{"formula": "ordered InP0.75Sb0.25", "sg": "#160", "xc": "DFT-r2SCAN", "average volume per atom [A^3/atom]": 28.0}
{"formula": "Y2CuGa", "sg": "#225", "xc": "DFT-HSE06", "elastic stiffness coefficient c44 [GPa]": 46.88, "ν_VRH": 0.247, "longitudinal sound velocity vl (polycrystalline) [km/s]": 4.668, "speed of sound (shear waves, polycrystal) [km/s]": 2.705, "θD from elastic constants [K]": 317.5}
{"formula": "PbGe4SSe4", "sg": "R3m", "xc": "PET-OMat-S (machine-learned potential)", "enthalpy of formation [eV per atom]": -0.28}
{"formula": "Al3P2Sb", "sg": "Cm", "xc": "DFT-PBEsol", "remark": "without LO-TO splitting", "ω_max(Γ) [1/cm]": 427}
{"formula": "Zr2Zn3Al", "sg": "#25", "xc": "HSE12s", "electronic DOS in a window of about ±0.2 eV centered on the Fermi energy [states/eV per atom]": 0.388}
{"formula": "SnZnS2", "sg": "P-3m1", "xc": "DFT-r2SCAN", "average volume per atom [A^3/atom]": 20.4}
{"formula": "BaAu2O4", "sg": "#88", "xc": "DFT-HSE06", "theoretical band gap [eV]": 3.10}
{"formula": "CaMg2Se3", "sg": "#71", "xc": "SCAN+rVV10", "average volume per atom [A^3/atom]": 22.2}
{"formula": "Mg2SiO4", "sg": "P-3m1", "case": "+3% biaxial strain in the (0001) plane, other dimensions held", "xc": "r2SCAN+D3(BJ)-ATM", "remark": "without LO-TO splitting", "ω_max(Γ) [1/cm]": 964, "measured": "unstrained Mg2SiO4 (Fd-3m): highest zone-centre phonon 834 cm⁻¹ (Raman)"}
{"formula": "CaMgSe2", "sg": "#123", "xc": "PET-OMAD-S+D3(BJ) (machine-learned potential)", "minimum optical phonon frequency ω_min at the Γ point (imaginary modes negative) [1/cm]": 68.46}
{"formula": "Mg4Zn3O7", "sg": "#139", "xc": "rigid-ion Morse (force field)", "elastic stiffness coefficient c44 [GPa]": 112.2, "ν_VRH": 0.251, "longitudinal sound velocity vl (polycrystalline) [km/s]": 7.846, "speed of sound (shear waves, polycrystal) [km/s]": 4.527, "θD from elastic constants [K]": 710.9}
{"formula": "K2NaLiTe2", "sg": "#115", "xc": "DFT-r2SCAN", "effective mass of electrons [m_e]": 0.26}